Computed values

According to EAM (force field), ZrNiAuAl in P-6m2 has a lowest optical phonon at the zone centre (negative if imaginary) of 58.81 cm⁻¹. According to DFT (PBEsol), BaSrPtI in P2_1/m has a longitudinal speed of sound in a polycrystal of 2.721 km/s, a transverse speed of sound in a polycrystal of 1.464 km/s and an elastic Debye temperature of 150.8 K. According to rVV10, Zr2NbTe2 in I4/mmm has an elastic constant C33 of 53.26 GPa, an elastic constant C44 of 18.27 GPa and a Poisson's ratio (Hill average) of 0.249. According to HISS, LiC2O2 in C2/m has a volume of 11.1 Å³ per atom. According to DFT-LDA, AuAlS2 in Ibam has a calculated band gap of 1.19 eV. At the HISS level, NaLiPd3O4 in Imm2 shows a calculated band gap of 2.86 eV. According to r²SCAN+D3(BJ), SbI3Br2Cl6 in P-1 (at 1.5 GPa) has a calculated band gap of 1.22 eV. At the DFT-LDA level, Ti2As2TeSe in Imm2 shows a calculated band gap of 0.00 eV. At the r²SCAN+D3(BJ) level, Te4Sb3AsBr4 in Cm shows a mean electron mass of 0.46 electron masses. At the rigid-ion Morse (force field) level, alpha-SrSiO3 in C2/c (+1.6% biaxial strain in the (100) plane, other dimensions held) shows an energy relative to the unstrained cell of 3.513 meV/atom and a mean in-plane stress, positive in tension of 2.174 GPa. At the PET-OMAD-S (machine-learned potential) level, Ga7AlSb8 in R3m shows a bulk modulus of 48 GPa. At the r²SCAN+SOC level, Y5LiS8 in I-4 shows a hole mass (harmonic mean over directions) of 0.676 m_e. According to DFT (r2SCAN), aluminum diboride in P6/mmm (+2.4% strain applied along the [11-20] axis) has a lowest optical phonon at the zone centre (negative if imaginary) of 269.0 cm⁻¹. At the DFT (PBEsol) level, PtS in P42/mmc shows a lowest optical phonon at the zone centre (negative if imaginary) of 105.9 cm⁻¹. At the DFT (PBEsol) level, CaCu4P2 in R-3m (-0.5% biaxial strain in the (0001) plane) shows a volume of 14.3 Å³ per atom. At the rev-vdW-DF2 level, Au7Cu in Fm-3m shows an energy of formation of 0.00 eV per atom. At the PET-OMAD-S+D3(BJ) (machine-learned potential) level, ordered GaP0.8As0.2 in I-4m2 shows an energy of formation of -0.35 eV per atom. According to SCAN, Lu2Zr2Se7 in Fd-3m (remark: doubtful: it includes the strain energy of another functional's geometry) has an energy of formation of -1.44 eV per atom. According to DFT (r2SCAN), LaTaO4 in Cmc21 has a lowest optical phonon at the zone centre (negative if imaginary) of 54.43 cm⁻¹, a mean electronic relative permittivity of 4.692 and a long-wavelength refractive index (mean over directions) of 2.166. Experimentally, LaTaO4 (monoclinic P21/c) has an electronic permittivity of 4.63 (ceramic, 300 K, infrared reflectivity fit). According to DFT (PBEsol), ordered CdSe0.5S0.5 in C2/m has a lowest optical phonon at the zone centre (negative if imaginary) of -30.74 cm⁻¹. At the hybrid DFT (HSE06) level, Hf2TiZr6Ag3 in Cmmm (biaxially strained by +3% in the (001) plane) shows a density of states within about 0.4 eV of the Fermi level of 0.724 states/eV per atom, an energy relative to the unstrained cell of 14.06 meV/atom and a mean in-plane stress, positive in tension of 3.383 GPa. At the MACE-MPA-0 (machine-learned potential) level, Ba2ZrTiN4 in P4mm (biaxially strained by +2.4% in the (001) plane) shows a volume of 18.1 Å³ per atom. According to PBEsol+DMFT, Fe2Co3Ge in P-3m1 (-2% strain applied along the [0001] axis) has a largest lasting moment of a d shell in the paramagnet of 2.558 μB and a largest instantaneous moment of a d shell of 2.765 μB. At the TM level, Ti2AlC MAX phase shows a volume of 13.7 Å³ per atom. According to GFN1-xTB (tight binding), WZ indium(III) phosphide (biaxially strained by -4.5% in the (10-10) plane) has an energy relative to the unstrained cell of 39.70 meV/atom and a mean in-plane stress, positive in tension of -5.318 GPa. According to PET-OMAD-S (machine-learned potential), AuCuHgGeS4 in I-4 (remark: without LO-TO splitting) has a top optical phonon of 344 cm⁻¹. According to DFT (r2SCAN), LiAgCl2 in I-42d (remark: without LO-TO splitting) has a top optical phonon of 357 cm⁻¹. According to DFT (r2SCAN), Co2ZnGe2 in P-3m1 has a resistivity at 300 K of 16.1 μΩ cm. According to PET-OMat-S (machine-learned potential), MgMnC2O6 in R-3 has a volume of 10.2 Å³ per atom. At the rev-vdW-DF2 level, gamma-InSe in R3m (+2.4% biaxial strain in the (0001) plane) shows a lowest optical phonon at the zone centre (negative if imaginary) of 37.89 cm⁻¹. At the v2-sregTM level, Sn4S2SeTe in P4mm (remark: doubtful: the gap is so narrow that the bands may be crossed or inverted) shows a calculated band gap of 0.06 eV. At the evGW0@r²SCAN level, Ba2MgSe2Cl2 in I4/mmm shows a calculated band gap of 3.66 eV.